Zr15Mg4O34 [P-1, no. 2], temperature: 300
functional: r²SCAN
r2SCAN-BTE phonon thermal conductivity at 300 K, maximised over all directions: 1.97 W/mK
κL (avg., isotopically pure, 300 K, r2SCAN-BTE): 1.82 W/mK
Γ_4ph/Γ_total of heat-carrying phonons at 300 K (r2SCAN, BTE): 15.0 %
κ-weighted median phonon MFP (r2SCAN, BTE, 300 K): 8.7 nm
κ_lat along the a axis at 300 K from the phonon Boltzmann equation in r2SCAN: 1.71 W/mK
lattice contribution to the thermal conductivity along b at 300 K (Boltzmann transport, r2SCAN meta-GGA): 1.91 W/mK

Be2GeO4 [Pnma, no. 62], temperature: 300
functional: r²SCAN
r2SCAN-BTE phonon thermal conductivity at 300 K, maximised over all directions: 55.55 W/mK
κL (avg., isotopically pure, 300 K, r2SCAN-BTE): 47.44 W/mK
Γ_4ph/Γ_total of heat-carrying phonons at 300 K (r2SCAN, BTE): 1.9 %
κ-weighted median phonon MFP (r2SCAN, BTE, 300 K): 150.0 nm
κ_lat along the a axis at 300 K from the phonon Boltzmann equation in r2SCAN: 55.55 W/mK
lattice contribution to the thermal conductivity along b at 300 K (Boltzmann transport, r2SCAN meta-GGA): 40.30 W/mK

2H-AlAuO2, temperature: 300
functional: r²SCAN
r2SCAN-BTE phonon thermal conductivity at 300 K, maximised over all directions: 39.63 W/mK
κL (avg., isotopically pure, 300 K, r2SCAN-BTE): 38.12 W/mK
Γ_4ph/Γ_total of heat-carrying phonons at 300 K (r2SCAN, BTE): 11.7 %
κ-weighted median phonon MFP (r2SCAN, BTE, 300 K): 48.4 nm
κ_lat along the a axis at 300 K from the phonon Boltzmann equation in r2SCAN: 39.63 W/mK
lattice contribution to the thermal conductivity along b at 300 K (Boltzmann transport, r2SCAN meta-GGA): 39.63 W/mK

GaGeP [P3m1], temperature: 300
functional: r²SCAN
r2SCAN-BTE phonon thermal conductivity at 300 K, maximised over all directions: 45.05 W/mK
κL (avg., isotopically pure, 300 K, r2SCAN-BTE): 43.34 W/mK
Γ_4ph/Γ_total of heat-carrying phonons at 300 K (r2SCAN, BTE): 8.0 %
κ-weighted median phonon MFP (r2SCAN, BTE, 300 K): 295.0 nm
κ_lat along the a axis at 300 K from the phonon Boltzmann equation in r2SCAN: 45.05 W/mK
lattice contribution to the thermal conductivity along b at 300 K (Boltzmann transport, r2SCAN meta-GGA): 45.05 W/mK

ZrSiO4 [I4_1/amd, no. 141], temperature: 300, grain: 20
functional: r²SCAN
r2SCAN-BTE phonon thermal conductivity at 300 K, maximised over all directions: 24.15 W/mK
κL (avg., isotopically pure, 300 K, r2SCAN-BTE): 21.90 W/mK
Γ_4ph/Γ_total of heat-carrying phonons at 300 K (r2SCAN, BTE): 3.8 %
κ-weighted median phonon MFP (r2SCAN, BTE, 300 K): 54.3 nm
κ_lat along the a axis at 300 K from the phonon Boltzmann equation in r2SCAN: 20.16 W/mK
lattice contribution to the thermal conductivity along b at 300 K (Boltzmann transport, r2SCAN meta-GGA): 20.16 W/mK
expt.: thermal conductivity = 0.0401 W/(cm K), or 4.01 W/(m K) (zircon, single crystal, in the basal plane, 318.7 K, natural crystal with some impurity)

PtI2 [Pnnm, no. 58], temperature: 300
functional: r²SCAN+rVV10
r2SCAN-BTE phonon thermal conductivity at 300 K, maximised over all directions: 5.61 W/mK
κL (avg., isotopically pure, 300 K, r2SCAN-BTE): 2.11 W/mK
Γ_4ph/Γ_total of heat-carrying phonons at 300 K (r2SCAN, BTE): 28.7 %
κ-weighted median phonon MFP (r2SCAN, BTE, 300 K): 11.5 nm
κ_lat along the a axis at 300 K from the phonon Boltzmann equation in r2SCAN: 0.36 W/mK
lattice contribution to the thermal conductivity along b at 300 K (Boltzmann transport, r2SCAN meta-GGA): 0.36 W/mK

ordered GeSe0.75S0.25 [R3m, no. 160], temperature: 300
functional: r²SCAN+rVV10
r2SCAN-BTE phonon thermal conductivity at 300 K, maximised over all directions: 6.65 W/mK
κL (avg., isotopically pure, 300 K, r2SCAN-BTE): 4.73 W/mK
Γ_4ph/Γ_total of heat-carrying phonons at 300 K (r2SCAN, BTE): 5.8 %
κ-weighted median phonon MFP (r2SCAN, BTE, 300 K): 24.8 nm
κ_lat along the a axis at 300 K from the phonon Boltzmann equation in r2SCAN: 6.65 W/mK
lattice contribution to the thermal conductivity along b at 300 K (Boltzmann transport, r2SCAN meta-GGA): 6.65 W/mK

CeHfO4 [P2/c], temperature: 300
functional: r²SCAN
r2SCAN-BTE phonon thermal conductivity at 300 K, maximised over all directions: 5.84 W/mK
κL (avg., isotopically pure, 300 K, r2SCAN-BTE): 4.82 W/mK
Γ_4ph/Γ_total of heat-carrying phonons at 300 K (r2SCAN, BTE): 3.9 %
κ-weighted median phonon MFP (r2SCAN, BTE, 300 K): 10.8 nm
κ_lat along the a axis at 300 K from the phonon Boltzmann equation in r2SCAN: 5.07 W/mK
lattice contribution to the thermal conductivity along b at 300 K (Boltzmann transport, r2SCAN meta-GGA): 4.01 W/mK

InNiZrLi [F-43m, no. 216], temperature: 300
functional: r²SCAN
r2SCAN-BTE phonon thermal conductivity at 300 K, maximised over all directions: 14.19 W/mK
κL (avg., isotopically pure, 300 K, r2SCAN-BTE): 16.16 W/mK
Γ_4ph/Γ_total of heat-carrying phonons at 300 K (r2SCAN, BTE): 15.2 %
κ-weighted median phonon MFP (r2SCAN, BTE, 300 K): 29.5 nm
κ_lat along the a axis at 300 K from the phonon Boltzmann equation in r2SCAN: 14.19 W/mK
lattice contribution to the thermal conductivity along b at 300 K (Boltzmann transport, r2SCAN meta-GGA): 14.19 W/mK

Mo2CrB6P12 [P-62m], temperature: 300
functional: r²SCAN
r2SCAN-BTE phonon thermal conductivity at 300 K, maximised over all directions: 84.83 W/mK
κL (avg., isotopically pure, 300 K, r2SCAN-BTE): 82.72 W/mK
Γ_4ph/Γ_total of heat-carrying phonons at 300 K (r2SCAN, BTE): 2.4 %
κ-weighted median phonon MFP (r2SCAN, BTE, 300 K): 196.1 nm
κ_lat along the a axis at 300 K from the phonon Boltzmann equation in r2SCAN: 84.83 W/mK
lattice contribution to the thermal conductivity along b at 300 K (Boltzmann transport, r2SCAN meta-GGA): 84.83 W/mK

Ba2AlTaO6 [Fm-3m], temperature: 300, grain: 20
functional: r²SCAN
r2SCAN-BTE phonon thermal conductivity at 300 K, maximised over all directions: 8.94 W/mK
κL (avg., isotopically pure, 300 K, r2SCAN-BTE): 8.98 W/mK
Γ_4ph/Γ_total of heat-carrying phonons at 300 K (r2SCAN, BTE): 4.0 %
κ-weighted median phonon MFP (r2SCAN, BTE, 300 K): 55.1 nm
κ_lat along the a axis at 300 K from the phonon Boltzmann equation in r2SCAN: 8.94 W/mK
lattice contribution to the thermal conductivity along b at 300 K (Boltzmann transport, r2SCAN meta-GGA): 8.94 W/mK

La2O2Te [P-3m1], temperature: 300
functional: r²SCAN
r2SCAN-BTE phonon thermal conductivity at 300 K, maximised over all directions: 8.99 W/mK
κL (avg., isotopically pure, 300 K, r2SCAN-BTE): 8.08 W/mK
Γ_4ph/Γ_total of heat-carrying phonons at 300 K (r2SCAN, BTE): 6.0 %
κ-weighted median phonon MFP (r2SCAN, BTE, 300 K): 34.8 nm
κ_lat along the a axis at 300 K from the phonon Boltzmann equation in r2SCAN: 7.44 W/mK
lattice contribution to the thermal conductivity along b at 300 K (Boltzmann transport, r2SCAN meta-GGA): 7.44 W/mK

GaPSe4 [P-42c]
functional: r²SCAN+rVV10
r2SCAN-BTE phonon thermal conductivity at 300 K, maximised over all directions: 2.39 W/mK

Be4TeO7 [P6_3mc, no. 186], temperature: 300
functional: r²SCAN
r2SCAN-BTE phonon thermal conductivity at 300 K, maximised over all directions: 59.30 W/mK
κL (avg., isotopically pure, 300 K, r2SCAN-BTE): 60.26 W/mK
Γ_4ph/Γ_total of heat-carrying phonons at 300 K (r2SCAN, BTE): 2.0 %
κ-weighted median phonon MFP (r2SCAN, BTE, 300 K): 215.2 nm
κ_lat along the a axis at 300 K from the phonon Boltzmann equation in r2SCAN: 59.30 W/mK
lattice contribution to the thermal conductivity along b at 300 K (Boltzmann transport, r2SCAN meta-GGA): 59.30 W/mK

MgAlCH [R-3m, no. 166], temperature: 300
functional: r²SCAN
r2SCAN-BTE phonon thermal conductivity at 300 K, maximised over all directions: 9.63 W/mK
κL (avg., isotopically pure, 300 K, r2SCAN-BTE): 8.97 W/mK
Γ_4ph/Γ_total of heat-carrying phonons at 300 K (r2SCAN, BTE): 10.2 %
κ-weighted median phonon MFP (r2SCAN, BTE, 300 K): 12.8 nm
κ_lat along the a axis at 300 K from the phonon Boltzmann equation in r2SCAN: 9.63 W/mK
lattice contribution to the thermal conductivity along b at 300 K (Boltzmann transport, r2SCAN meta-GGA): 9.63 W/mK

TmHO [P21/c]
functional: r²SCAN
r2SCAN-BTE phonon thermal conductivity at 300 K, maximised over all directions: 29.42 W/mK

Sn6Zn7K4Sb10 [R3m, no. 160]
functional: r²SCAN
r2SCAN-BTE phonon thermal conductivity at 300 K, maximised over all directions: 0.94 W/mK

α-Si3N4 [P31c], temperature: 300
functional: r²SCAN
r2SCAN-BTE phonon thermal conductivity at 300 K, maximised over all directions: 179.09 W/mK
κL (avg., isotopically pure, 300 K, r2SCAN-BTE): 151.90 W/mK
Γ_4ph/Γ_total of heat-carrying phonons at 300 K (r2SCAN, BTE): 1.3 %
κ-weighted median phonon MFP (r2SCAN, BTE, 300 K): 626.8 nm
κ_lat along the a axis at 300 K from the phonon Boltzmann equation in r2SCAN: 132.75 W/mK
lattice contribution to the thermal conductivity along b at 300 K (Boltzmann transport, r2SCAN meta-GGA): 132.75 W/mK
expt.: thermal conductivity = 59 W/(m K) (300 K)

MgAg2SiTe4 [Pc, no. 7]
functional: r²SCAN
r2SCAN-BTE phonon thermal conductivity at 300 K, maximised over all directions: 0.88 W/mK

SrTa4O11 [P6322]
functional: r²SCAN
r2SCAN-BTE phonon thermal conductivity at 300 K, maximised over all directions: 3.43 W/mK

Be2CuBS4 [Pnma, no. 62]
functional: r²SCAN+rVV10
r2SCAN-BTE phonon thermal conductivity at 300 K, maximised over all directions: 5.42 W/mK

MnGe3O8 [Cmmm, no. 65], temperature: 300
functional: r²SCAN
remark: without scattering by spins
r2SCAN-BTE phonon thermal conductivity at 300 K, maximised over all directions: 51.82 W/mK
κL (avg., isotopically pure, 300 K, r2SCAN-BTE): 41.85 W/mK
κ_lat along the a axis at 300 K from the phonon Boltzmann equation in r2SCAN: 36.21 W/mK
lattice contribution to the thermal conductivity along b at 300 K (Boltzmann transport, r2SCAN meta-GGA): 32.32 W/mK
lattice thermal conductivity along [001] at 300 K obtained by solving the BTE with r2SCAN force constants: 51.82 W/mK

SnS2 [Fd-3m, no. 227]
functional: r²SCAN
r2SCAN-BTE phonon thermal conductivity at 300 K, maximised over all directions: 6.50 W/mK

BeB2O4 [P-1, no. 2]
functional: r²SCAN
r2SCAN-BTE phonon thermal conductivity at 300 K, maximised over all directions: 106.88 W/mK
ratio of lattice thermal conductivity to coefficient of linear thermal expansion at 300 K (r2SCAN): 27.52 MW/m

BeSiS3 [P4_2/mcm, no. 132], temperature: 300
functional: r²SCAN
r2SCAN-BTE phonon thermal conductivity at 300 K, maximised over all directions: 20.11 W/mK
κL (avg., isotopically pure, 300 K, r2SCAN-BTE): 18.60 W/mK
Γ_4ph/Γ_total of heat-carrying phonons at 300 K (r2SCAN, BTE): 5.2 %
κ-weighted median phonon MFP (r2SCAN, BTE, 300 K): 81.0 nm
κ_lat along the a axis at 300 K from the phonon Boltzmann equation in r2SCAN: 17.13 W/mK
lattice contribution to the thermal conductivity along b at 300 K (Boltzmann transport, r2SCAN meta-GGA): 17.13 W/mK

Fe2OsAl2Si3 [P-1], temperature: 300
functional: r²SCAN
r2SCAN-BTE phonon thermal conductivity at 300 K, maximised over all directions: 9.29 W/mK
κL (avg., isotopically pure, 300 K, r2SCAN-BTE): 8.71 W/mK
Γ_4ph/Γ_total of heat-carrying phonons at 300 K (r2SCAN, BTE): 3.0 %
κ-weighted median phonon MFP (r2SCAN, BTE, 300 K): 69.5 nm
κ_lat along the a axis at 300 K from the phonon Boltzmann equation in r2SCAN: 8.98 W/mK
lattice contribution to the thermal conductivity along b at 300 K (Boltzmann transport, r2SCAN meta-GGA): 8.90 W/mK

Zn2SbI [I-42d], temperature: 300
functional: r²SCAN+rVV10
r2SCAN-BTE phonon thermal conductivity at 300 K, maximised over all directions: 0.85 W/mK
κL (avg., isotopically pure, 300 K, r2SCAN-BTE): 0.85 W/mK
Γ_4ph/Γ_total of heat-carrying phonons at 300 K (r2SCAN, BTE): 24.3 %
κ-weighted median phonon MFP (r2SCAN, BTE, 300 K): 16.5 nm
κ_lat along the a axis at 300 K from the phonon Boltzmann equation in r2SCAN: 0.85 W/mK
lattice contribution to the thermal conductivity along b at 300 K (Boltzmann transport, r2SCAN meta-GGA): 0.85 W/mK

IrPTe [R3, no. 146], temperature: 300
functional: r²SCAN
r2SCAN-BTE phonon thermal conductivity at 300 K, maximised over all directions: 32.12 W/mK
κL (avg., isotopically pure, 300 K, r2SCAN-BTE): 33.46 W/mK
Γ_4ph/Γ_total of heat-carrying phonons at 300 K (r2SCAN, BTE): 4.6 %
κ-weighted median phonon MFP (r2SCAN, BTE, 300 K): 138.1 nm
κ_lat along the a axis at 300 K from the phonon Boltzmann equation in r2SCAN: 30.69 W/mK
lattice contribution to the thermal conductivity along b at 300 K (Boltzmann transport, r2SCAN meta-GGA): 30.69 W/mK

cubic SnO2 [Pa-3, no. 205]
functional: r²SCAN
r2SCAN-BTE phonon thermal conductivity at 300 K, maximised over all directions: 19.92 W/mK

Bi2SnCs5P [P2_1/c, no. 14]
functional: r²SCAN+rVV10
r2SCAN-BTE phonon thermal conductivity at 300 K, maximised over all directions: 0.37 W/mK

Ac2O3 [P-3m1, no. 164], temperature: 300
functional: r²SCAN
r2SCAN-BTE phonon thermal conductivity at 300 K, maximised over all directions: 3.79 W/mK
κL (avg., isotopically pure, 300 K, r2SCAN-BTE): 3.65 W/mK
Γ_4ph/Γ_total of heat-carrying phonons at 300 K (r2SCAN, BTE): 15.5 %
κ-weighted median phonon MFP (r2SCAN, BTE, 300 K): 12.9 nm
κ_lat along the a axis at 300 K from the phonon Boltzmann equation in r2SCAN: 3.79 W/mK
lattice contribution to the thermal conductivity along b at 300 K (Boltzmann transport, r2SCAN meta-GGA): 3.79 W/mK

WAuCuTe4 [I222, no. 23], temperature: 300
functional: r²SCAN+rVV10
r2SCAN-BTE phonon thermal conductivity at 300 K, maximised over all directions: 3.36 W/mK
κL (avg., isotopically pure, 300 K, r2SCAN-BTE): 2.51 W/mK
Γ_4ph/Γ_total of heat-carrying phonons at 300 K (r2SCAN, BTE): 9.8 %
κ-weighted median phonon MFP (r2SCAN, BTE, 300 K): 59.3 nm
κ_lat along the a axis at 300 K from the phonon Boltzmann equation in r2SCAN: 3.14 W/mK
lattice contribution to the thermal conductivity along b at 300 K (Boltzmann transport, r2SCAN meta-GGA): 3.36 W/mK